## tetragonal ordered NbNiGe0.5Si0.5 (space group P4mm)
MACE-MPA-0 (machine-learned potential) results
bulk elastic modulus: 193 GPa

## tetragonal AgAlSe2 (space group P-4m2), +2.4% biaxial strain parallel to (001)
M06-SX results
calculated lowest direct band-gap energy E_dir: 1.895 eV
measured: unstrained AgAlSe2 (I-42d): band gap 2.7 eV (powder, diffuse reflectance)

## Ce2Ru2Zn (space group Immm)
HSE results
electronic density of states near the Fermi level (within about 0.2 eV): 0.713 states/eV per atom

## SrCaCd4O6 (space group C2)
GGA-PBEsol results
vt (polycrystal): 2.801 km/s
ΘD (elastic): 391.1 K